Within PBEsol, La2AlSi2 (Immm) (on the lattice of Sc2AlSi2) is found to have a N(E) within ~0.2 eV of EF of 0.567 states/eV per atom.
Within BEEF-vdW, Mo4Cu3 (#69) (on the lattice of Mo4Ag3) is found to have a N(E) within ~0.2 eV of EF of 0.822 states/eV per atom.
Within HSE12s, In3Se4 (#166) (-3.6% uniaxial strain along [1-100], other dimensions held) is found to have a N(E) within ~0.2 eV of EF of 0.149 states/eV per atom.
RbIr3O6 (#12) was studied in PBEsol, where its N(E) within ~0.2 eV of EF equals 0.755 states/eV per atom.
As measured, MnPd2 (orthorhombic, Pnma) has an ordered moment of 4 μB (powder, for Mn, sample with 32 at% Mn, neutron diffraction). Within LDA, MnPd2 (#63) (remark: not the ground state) is found to have a N(E) within ~0.2 eV of EF of 0.839 states/eV per atom, a degree of spin polarisation around EF of 18.45 % and a maximum site-projected spin moment of 3.694 μB.
Within r2SCAN+D3(BJ), Au3Cu (#221) (+2% biaxial strain in the (111) plane) (remark: doubtful) is found to have a N(E) within ~0.2 eV of EF of 0.293 states/eV per atom and an average band velocity magnitude at EF of 9.480 10⁵ m/s.
AlGeSb (#164) (on the lattice of GaGeSb) was studied in rev-vdW-DF2, where its N(E) within ~0.2 eV of EF equals 0.075 states/eV per atom.
HfTiTe4 (#12) was studied in r2SCAN+D3(BJ), where its N(E) within ~0.2 eV of EF equals 0.314 states/eV per atom.
AgLaPt2Al2 (#164) (on the lattice of MgLaPt2Al2) was studied in HSE06, where its N(E) within ~0.2 eV of EF equals 0.541 states/eV per atom.
WRuCoAl (Pmmm) was studied in HSE06, where its N(E) within ~0.2 eV of EF equals 0.211 states/eV per atom, its degree of spin polarisation around EF equals 42.98 %, its Voigt–Reuss–Hill shear modulus equals 131.9 GPa, its isotropic Young's modulus in the Voigt–Reuss–Hill (VRH) scheme equals 334.3 GPa, its maximum site-projected spin moment equals 1.781 μB and its νH equals 0.268.
A15 Cr3Si (+3% biaxial strain in the (001) plane, other dimensions held) was studied in WC, where its N(E) within ~0.2 eV of EF equals 0.736 states/eV per atom.
Within LDA, MnPd2PtNi4 (P4/mmm) is found to have a N(E) within ~0.2 eV of EF of 1.656 states/eV per atom, a degree of spin polarisation around EF of -12.11 %, a maximum site-projected spin moment of 3.126 μB, a magnetocrystalline anisotropy per atom (positive favours an easy axis over an easy plane) of 0.006 meV/atom, a MAE density (easy axis if positive) of 0.075 MJ/m³ and a M_orb for the most magnetic atomic species of 0.016 μB.
Within vdW-DF-C09, LaPdInGa2 (#44) (+4.5% biaxial strain in the (100) plane, other dimensions held) is found to have a N(E) within ~0.2 eV of EF of 0.546 states/eV per atom.
Within PBEsol, PbZn2SnSe4 (#47) (on the lattice of PbZn2SnS4) is found to have a N(E) within ~0.2 eV of EF of 0.213 states/eV per atom.
As measured, UAu2Si2 (tetragonal ThCr2Si2 type, I4/mmm) has an ordered moment of 0.9 μB (single crystal, for U, 2 K, single-crystal neutron diffraction with bulk magnetization). Within PBEsol, UAu2Si2 (#129) (remark: not the ground state) is found to have a N(E) within ~0.2 eV of EF of 1.717 states/eV per atom, a degree of spin polarisation around EF of 81.56 % and a maximum site-projected spin moment of 2.313 μB.
Within r2SCAN+SOC, Y2RePt3Si4 (#115) (+1.5% biaxial strain in the (001) plane) is found to have a N(E) within ~0.2 eV of EF of 0.347 states/eV per atom, a strain energy Es of 6.024 meV/atom and a mean in-plane stress σ∥ (positive = tensile) of 3.782 GPa.
Within WC, GeTe2 (#140) is found to have a N(E) within ~0.2 eV of EF of 0.304 states/eV per atom.
Within r²SCAN, CoPtO3 (Cmmm) is found to have a N(E) within ~0.2 eV of EF of 0.292 states/eV per atom, a degree of spin polarisation around EF of -86.84 % and a maximum site-projected spin moment of 2.696 μB.
MoAlO2 (#166) (at 8 GPa) was studied in HSE06, where its N(E) within ~0.2 eV of EF equals 0.175 states/eV per atom and its average band velocity magnitude at EF equals 9.005 10⁵ m/s.
SrCaMg2Ag4 (Pmm2) (-1.2% biaxial strain in the (010) plane) was studied in r²SCAN, where its N(E) within ~0.2 eV of EF equals 0.447 states/eV per atom, its strain energy Es equals 1.385 meV/atom and its mean in-plane stress σ∥ (positive = tensile) equals -0.750 GPa.
Within PBEsol, CGeSi3 (#12) (at 4 GPa) is found to have a N(E) within ~0.2 eV of EF of 0.119 states/eV per atom.
Within LDA, CoPtNi3Al3 (#38) (+1.5% biaxial strain in the (010) plane) is found to have a N(E) within ~0.2 eV of EF of 0.644 states/eV per atom.
Within BEEF-vdW, PtAuAg2 (R-3m) (-2.4% uniaxial strain along [0001]) is found to have a N(E) within ~0.2 eV of EF of 0.345 states/eV per atom and an average band velocity magnitude at EF of 9.461 10⁵ m/s.
Sc2AsTe (#166) (+2% uniaxial strain along [11-20]) was studied in r2SCAN+SOC, where its N(E) within ~0.2 eV of EF equals 0.483 states/eV per atom and its average band velocity magnitude at EF equals 4.523 10⁵ m/s.
Zr2CoGe2 (#12) was studied in PBEsol, where its N(E) within ~0.2 eV of EF equals 0.615 states/eV per atom.
A15 V3Au (#223) (-1% uniaxial strain along [110]) was studied in r²SCAN, where its N(E) within ~0.2 eV of EF equals 1.591 states/eV per atom, its strain energy Es equals 0.838 meV/atom and its uniaxial stress σ (positive in tension) equals -1.844 GPa.
Ag2CuSn2 (#107) was studied in vdW-DF3-opt1, where its N(E) within ~0.2 eV of EF equals 0.338 states/eV per atom.
AlGaTe2 (#129) (-0.5% biaxial strain in the (001) plane) was studied in r²SCAN (remark: doubtful: the k-mesh, or the interpolation on it, may be too coarse), where its N(E) within ~0.2 eV of EF equals 0.410 states/eV per atom.
HfZr2Rh3 (#71) (-0.5% biaxial strain in the (001) plane) was studied in r²SCAN, where its N(E) within ~0.2 eV of EF equals 0.403 states/eV per atom, its strain energy Es equals 0.874 meV/atom and its mean in-plane stress σ∥ (positive = tensile) equals -1.487 GPa.
fcc Ir was studied in r2SCAN-L, where its N(E) within ~0.2 eV of EF equals 0.984 states/eV per atom and its average band velocity magnitude at EF equals 7.444 10⁵ m/s.
2H-NbS2 (-1% uniaxial strain along [11-20]) was studied in rev-vdW-DF2, where its N(E) within ~0.2 eV of EF equals 0.889 states/eV per atom, its strain energy Es equals 1.028 meV/atom and its uniaxial stress σ (positive in tension) equals -1.660 GPa.
YPdSn2 (#129) was studied in PBEsol, where its N(E) within ~0.2 eV of EF equals 0.525 states/eV per atom.